{"compound": "zinc-blende SnC", "space_group": "F-43m", "method": "PET-OMat-S (machine-learned potential)", "shear modulus (Hill average) [GPa]": 87.69, "Young's modulus (Hill average) [GPa]": 211.1, "elastic constant C11 [GPa]": 198.8, "elastic constant C12 [GPa]": 78.89, "elastic constant C44 [GPa]": 113.2, "Poisson's ratio (Hill average)": 0.204}
{"compound": "C14 TiMn2", "system": "-2% biaxial strain in the (0001) plane", "observed": "unstrained TiMn2 (P63/mmc): volume 13.38 Å³/atom (diffraction)", "method": "GGA-PBEsol", "volume [Å³ per atom]": 11.9}
{"compound": "Hf2ZrSnO8", "space_group": "P-4m2", "method": "SevenNet-l3i5 (machine-learned potential)", "remark": "without LO-TO splitting", "top optical phonon [cm⁻¹]": 664}
{"compound": "B1 BaS", "observed": "volume 32.58 Å³/atom (diffraction)", "method": "GGA-PBE", "volume [Å³ per atom]": 33.6}
{"compound": "GeSiO4", "space_group": "Cc", "system": "+2% biaxial strain in the (100) plane, other dimensions held", "method": "revTPSS", "energy relative to the unstrained cell [meV/atom]": 1.203, "mean in-plane stress, positive in tension [GPa]": 0.992}
{"compound": "Ag3Cu2NiSn2", "space_group": "Pmm2", "method": "PET-OMat-S (machine-learned potential)", "lowest optical phonon at the zone centre (negative if imaginary) [cm⁻¹]": 29.56}
{"compound": "WP", "space_group": "F-43m", "method": "GGA-PBEsol", "energy of formation [eV per atom]": 0.63}
{"compound": "2H-WTe2", "space_group": "P63/mmc", "observed": "WTe2 (6-layer polytype, Pmn21): band gap 0.03 eV (film, doped, 2 layers, 10 K, ARPES)", "method": "B3PW91", "computed band gap [eV]": 1.72}
{"compound": "Fe", "space_group": "I4/mmm", "observed": "Fe (α bcc, Im-3m): density 7.9 g/cm³", "method": "GGA-PBE", "lattice constant a [Å]": 2.428, "lattice constant c [Å]": 3.702, "density [g/cm³]": 8.501, "mean distance to the nearest neighbour [Å]": 2.428}
{"compound": "ordered Sn0.5Si0.5C", "space_group": "P6_3mc", "method": "GGA-PBEsol", "volume [Å³ per atom]": 13.0}
{"compound": "YGe2TaO6", "space_group": "Fm-3m", "method": "vdW-DF-C09", "mean electron mass [electron masses]": 0.28}
{"compound": "Na3As", "space_group": "Fm-3m", "system": "-1.5% uniaxial strain along [110], other dimensions held", "method": "GGA-PBEsol", "remark": "without LO-TO splitting", "top optical phonon [cm⁻¹]": 187}